WTiC (P3m1, No. 156)
functional: GGA-PBEsol
DOS within ~0.2 eV of EF: 0.342 states/eV per atom
average band velocity magnitude at EF: 2.185 10⁵ m/s

hexagonal Pt2Si
functional: GGA-PBE
DOS within ~0.2 eV of EF: 0.208 states/eV per atom

hexagonal NiSe, (11-20) biaxial strain, ε = +2%
functional: GGA-PBE
DOS within ~0.2 eV of EF: 0.591 states/eV per atom

B1 ZrN
functional: DFT-LDA
DOS within ~0.2 eV of EF: 0.317 states/eV per atom
average band velocity magnitude at EF: 10.59 10⁵ m/s
isotropic shear modulus μ (Hill approximation): 165.1 GPa
E_VRH: 414.9 GPa
elastic stiffness c11: 618.1 GPa
elastic stiffness c12: 117.6 GPa
measured: shear modulus 160 GPa, Young's modulus 510 GPa (fcc), C11 471 GPa (rock salt), C12 88 GPa (295 K, neutron scattering)